DFT results

GeSn₃ (space group C2/c, monoclinic) ((001) in-plane biaxial strain of -1.2%) was studied in GGA-PBEsol, where its calculated band-gap energy equals 0.00 eV. In4Se3S (space group P3m1) (P3m1 order with 0% unlike pairs) was studied in PBE+D3(BJ), where its harmonic average of the effective mass of holes over crystal directions equals 0.132 mₑ and its configurational energy relative to the ordered P3m1 structure containing 17% unlike pairs equals -0.310 meV/atom. HfO₆PbSr₂ (space group P4/m, tetragonal) was studied in GGA-PBEsol, where its conduction-band effective mass equals 0.35 mₑ. chalcopyrite CuGaS₂ ((100) in-plane biaxial strain of -1.2%) was studied in r²SCAN, where its V/N equals 18.4 A^3/atom. As measured, unstrained CuGaS2 (I-42d) has a volume of 18.75 Å³/atom (diffraction). A freestanding sheet of SSeTi (lattice fixed to that of ZrSSe) was studied in GGA-PBE (remark: doubtful), where its EA equals 5.32 eV. Within PET-OMat-S (machine-learned potential), MoNbRu₆ (space group P4/mmm, tetragonal) is found to have a formation energy of -0.06 eV per atom. Au2BiSbSe4 (space group Cc) was studied in r2SCAN+rVV10, where its conduction-band effective mass equals 0.36 mₑ. Within GGA-PBE, a freestanding sheet of AgF₂ is found to have a vacuum work function of 7.08 eV.